Simulation summary

Within PET-OMat-S (machine-learned potential), ordered Sr2SnSb0.5P1.5 (Cm) is found to have a volume per atom of 30 Å³/atom.
HfCoGe2 (P4/nmm) was studied in PET-OMat-S (machine-learned potential), where its volume per atom equals 16 Å³/atom.
Cd4Al3GaAs4S4 (R3m) was studied in PBEsol, where its volume per atom equals 24 Å³/atom.
Nb2TiMoC4 (I-4m2) was studied in r²SCAN, where its volume per atom equals 11 Å³/atom.
Within r²SCAN, AgSbS2 (silver antimony sulfide) (Pnma) is found to have a volume per atom of 24 Å³/atom. As measured, AgSbS2 (C2/c) has a volume of 23.17 Å³/atom (diffraction).
Within PBEsol, CaMgHg2As2 (P1) is found to have a volume per atom of 24 Å³/atom.
Within r2SCAN+rVV10, YTi2Co3 (P4/mmm) is found to have a volume per atom of 14 Å³/atom.
Within MACE-MPA-0 (machine-learned potential), PbSbO2I (Cmcm) is found to have a volume per atom of 23 Å³/atom.
Within PBEsol, CsRbCdPb (Ama2) is found to have a volume per atom of 44 Å³/atom.
ordered ZrTe1.5Se0.5 (Cm) was studied in vdW-DF3-opt2, where its volume per atom equals 25 Å³/atom.
ScNbBi (Fmmm) was studied in r²SCAN, where its volume per atom equals 22 Å³/atom.
Zr3Fe4In (C2/m) was studied in HSEsol, where its volume per atom equals 15 Å³/atom.
Within SevenNet-l3i5 (machine-learned potential), ZrNi2In5 (I4/mmm) is found to have a volume per atom of 19 Å³/atom.
Within PBEsol, Sc4IrCu2Zn (R-3m) is found to have a volume per atom of 17 Å³/atom.
Within PET-OMAD-S (machine-learned potential), MoRu3Al2 (P4/mmm) is found to have a volume per atom of 14 Å³/atom.
Ti4FePd3 (P4/mmm) was studied in r²SCAN, where its volume per atom equals 15 Å³/atom.
Within r²SCAN, Pd3Au (I4/mmm) is found to have a volume per atom of 16 Å³/atom.
Co3Ag2Al (C2/m) was studied in SevenNet-0 (machine-learned potential), where its volume per atom equals 13 Å³/atom.
Ba3Pd4Zn4 (I-43m) was studied in MACE-MPA-0 (machine-learned potential), where its volume per atom equals 24 Å³/atom.
Within PBEsol, MoPt3Cu2 (P4/mmm) is found to have a volume per atom of 14 Å³/atom.
Sr2BiSbO2Te3 (Cm) was studied in PBEsol, where its volume per atom equals 27 Å³/atom.
Within SevenNet-0 (machine-learned potential), CuZn2P2O8 (P-1) is found to have a volume per atom of 12 Å³/atom.
ordered Hf0.5Ti0.5Nb0.5Ta0.5C2 (P-1) was studied in r²SCAN, where its volume per atom equals 11 Å³/atom.
Within r2SCAN+D3(BJ), ordered CuSi0.5Ge0.5O3 (Pmm2) is found to have a volume per atom of 12 Å³/atom.